Simulation summary

Crystal  Symmetry  Case  Functional  Remark  Result  experimental value
cristobalite-type boron phosphate  I-4  -  PBE  -  shear modulus (Hill average) 60.85 GPa; Young's modulus (Hill average) 135.3 GPa; elastic constant C11 147.9 GPa; elastic constant C12 -37.25 GPa; elastic constant C13 43.75 GPa  -
HfSn2O6  I4/mmm  -  MACE-MPA-0 (machine-learned potential)  -  volume 11.0 Å³ per atom  -
Ca2MoFeSi2  P-4m2  P = 1.5 GPa  optB88-vdW  -  net magnetic moment 0.36 μB per atom  -
IrNiSi4  R-3m  P = 2.5 GPa  PET-OMAD-S (machine-learned potential)  -  volume 14.0 Å³ per atom  -
NbReS4  P-6m2  -  PET-OMat-S (machine-learned potential)  doubtful: it includes the strain energy of another functional's geometry  formation energy -0.63 eV per atom  -
Ag2PbGeTe4  Ama2  (001) in-plane biaxial strain of -1.6%  PET-OMat-S (machine-learned potential)  -  energy relative to the unstrained cell 2.061 meV/atom; mean in-plane stress, positive in tension -0.653 GPa  -
Cu2O  Pn-3m  +4.5% uniaxial strain along [110], other dimensions held  PBE  without LO-TO splitting  highest zone-center phonon frequency 567 cm⁻¹  unstrained Cu2O (cuprite, Pn-3m): highest zone-centre phonon = 605 cm⁻¹ (single crystal, infrared reflectance with Kramers-Kronig transformation)
AuCrO2  R-3m  keeping the AgCrO2 lattice  r2SCAN  -  largest spin moment on one atom 2.892 μB  -